We ran DFT (LDA) on BaPdLi2 (space group R-3m) and found that its V/N is 23 A^3/atom.
We ran PET-OMAD-S (machine-learned potential) on rhombohedral BaTiO3 (space group R3m) and found that its V/N is 13 A^3/atom. Measurements on BaTiO3 (R3m) find a volume of 12.83 Å³/atom (diffraction).
We ran DFT-r2SCAN on ordered Cd0.25Hg0.25Zn0.5Se (space group P-42m, no. 111) and found that its V/N is 26 A^3/atom.
When ordered HgS0.25Se0.75 (space group Pm, no. 6) is calculated with DFT-HSE06, the V/N is 29 A^3/atom.